First-principles data

LiScPd2 [P4/mmm]; PET-OMAD-S (machine-learned potential); average volume per atom: 15.2 Å^3/atom
Ge4SSe2Te [Cmmm]; DFT-r2SCAN; formation energy from the elements: -0.09 eV/atom
Ti4CuGa [I422]; DFT-r2SCAN (remark: doubtful); 300 K lattice-scattering resistivity in the basal plane: 195.3 uOhm cm; ρph(300 K) along c: 75.41 uOhm cm; electron-phonon coupling constant λ: 0.968; electron mean free path at 300 K: 1.282 nm
PtS2Cl2 [C2/m], +2.4% axial strain in the [010] direction; rev-vdW-DF2; average volume per atom: 21.0 Å^3/atom
BaCaAs2 [P-6m2]; DFT-HSE06; calculated energy band gap: 0.54 eV
B20 RhSi [P213]; DFT-PBEsol; K0: 248 GPa
cubic KTaO3, +1% axial strain in the [111] direction; DFT-PBEsol; average volume per atom: 12.7 Å^3/atom; vs expt.: unstrained KTaO3 (Pm-3m): volume = 12.69 Å³/atom (298 K, diffraction)
Ga4N3As [Pmm2]; PET-OMat-S (machine-learned potential); average volume per atom: 14.1 Å^3/atom
AuIn2Pd2Sb [R-3m]; DFT-r2SCAN; formation energy from the elements: -0.37 eV/atom
TiP2O6F2 [P-3m1], +1.5% biaxial strain in the (0001) plane; HSE06+D3 (remark: doubtful: two programs disagree under rVV10); unit-cell parameter c: 5.902 Å
PtNi5 [P-6m2]; DFT (LDA); average volume per atom: 11.2 Å^3/atom
AuBr3 [P-1], at a pressure of 4.5 GPa; PBEsol+D3(BJ); average volume per atom: 23.6 Å^3/atom; vs expt.: AuBr3 (P21/c) at ambient pressure: volume = 30.66 Å³/atom (diffraction)
Zr2Co2Cu [Immm]; DFT-r2SCAN; calculated energy band gap: 0.00 eV
Ta2TiN3 [Amm2]; optB86b-vdW; mean density of states in a window of roughly ±0.2 eV centred on EF: 0.512 states/eV per atom
B19 TiPt, (001)-plane biaxial strain: +2%, cell clamped out of plane; MACE-MPA-0 (machine-learned potential); energy difference ΔE with respect to the unstrained lattice: 15.58 meV atom⁻¹; average in-plane stress (tensile positive): 7.535 GPa
Cs4Na4PoTe3 [I4mm]; DFT-PBEsol; average volume per atom: 39.7 Å^3/atom